First-principles data

[r²SCAN+rVV10] rock-salt ZrN (space group Fm-3m): bulk modulus B_0 = 269 GPa; vs experiment: bulk modulus 248 GPa
[HSE] Ca-Mg-Bi compound CaMg2Bi2 (space group No. 164): mean atomic volume = 30.1 Å³ per atom; vs experiment: volume 29.57 Å³/atom (173 K, diffraction)
[r²SCAN+U] nickel platinum rhodium oxide (NiPtRh2O6) (space group No. 146), temperature: 300 (remark: without scattering by spins): lattice thermal conductivity along the most conductive direction at 300 K (BTE, r2SCAN+U) = 37.56 W/(m·K), κ_l,avg (300 K, isotopically pure, BTE, r²SCAN+U) = 37.53 W/(m·K), a-axis lattice thermal conductivity κ_lat at 300 K (r2SCAN+U, phonon BTE) = 37.56 W/(m·K), lattice thermal conductivity along the b axis at 300 K (BTE, r2SCAN+U) = 37.56 W/(m·K), c-axis lattice thermal conductivity at 300 K from the Boltzmann transport equation with r2SCAN+U = 36.12 W/(m·K)
[r²SCAN+rVV10] rubidium copper selenide (RbCuSe) (space group No. 187): formation energy per atom = -0.78 eV per atom
[r²SCAN] Li2Ba2GeSbS2 (space group No. 115): median-to-maximum ratio of the plasma frequencies along the three principal axes = 1, α_sol (flat surface) = 51 %, T_vis (daylight, 10 nm thick film) = 71 %, −Re(ε)/Im(ε) at a wavelength of 633 nm = 0.00, reflectance R at λ = 633 nm = 44 %, absolute reflectance anisotropy between polarizations at 633 nm = 29 points
[r²SCAN] vanadium boride (V3B7) (space group No. 12): net spin moment = 0.00 μB/atom
[AMSET (r²SCAN's bands fitted to HSE06's, with spin-orbit coupling)] InGaO3 II, temperature: 300, bands: hse06, carriers: electrons, doping: 19: thermoelectric power from AMSET for 10¹⁹ electrons/cm³ at 300 K = -111 uV/K, AMSET-calculated power factor (PF) at 300 K, maximised over electron concentration = 3.7 μW/(cm K²), maximum n-type power factor along the best axis at 300 K (AMSET) = 3.7 μW/(cm K²), best-to-worst-axis S²σ ratio at 300 K from AMSET, at the electron concentration that maximizes the best-axis S²σ = 1.0, peak n-type ZT at 300 K with an assumed lattice thermal conductivity = 0.10
[r²SCAN+U] bismuth cobalt rhodium oxide (BiCoRh2O5) (space group No. 63): density ρ = 8.89 g/cc, E_compound − E_competing phases = 224 meV/atom, electronic DOS g(E_F) = 0.27 per eV per atom
[r²SCAN, at 300 K with vibrations] yttrium ruthenium boride (Y2RuB6) (space group No. 55): r2SCAN volume at 300 K including vibrational effects = 10.82 Å³ per atom
[r²SCAN] LiBaAlSb2 (space group P3m1): formation energy per atom = -0.78 eV per atom
[r²SCAN, static, by perturbation theory] Zn2Ga9AlSiAs2Te11Se2 (space group No. 1): powder average of the second-order non-linear coefficient d at zero frequency = 42.00 pm/V, largest static nonlinear optical coefficient d for parallel polarisations = 61.29 pm/V
[Boltzmann equation in PET-OMat, on a structure that the potential relaxed and DFT didn't] iron(III) antimonate (space group No. 109), temperature: 300: direction-averaged lattice thermal conductivity at 300 K from the phonon BTE with a machine-learning interatomic potential = 20.11 W/(m·K), highest principal lattice thermal conductivity at 300 K from the Peierls–Boltzmann equation with a machine-learned force field = 25.03 W/(m·K), phonon thermal conductivity κ_ph in the direction where it is lowest, from the Boltzmann equation with an ML potential at 300 K = 17.65 W/(m·K), lattice thermal conductivity anisotropy ratio κ_max/κ_min at 300 K (BTE, machine-learned potential) = 1.42, isotopically pure mean κ_L at 300 K (MLIP, BTE) = 20.22 W/(m·K), mean relative phonon linewidth at 300 K (BTE, machine-learning potential) = 1.12 %
[r²SCAN] lutetium chromium thorium oxide (Lu6Cr3Th11O40) (space group No. 111): shear modulus G = 61 GPa, tensile modulus = 164 GPa
[r²SCAN+rVV10] ZnBeS2 (space group P-4m2): bulk modulus B_0 = 90 GPa
[r²SCAN+rVV10] PbAs2Te4 (space group No. 12), (001) surface: surface energy = 0.25 J m-2
[HSE06, on the structure from r²SCAN+rVV10, of the electrons alone, at long wavelengths] HfNbONS2 (space group No. 4): HSE06-calculated refractive-index anisotropy Δn = 0.170, HSE06 refractive index = 2.942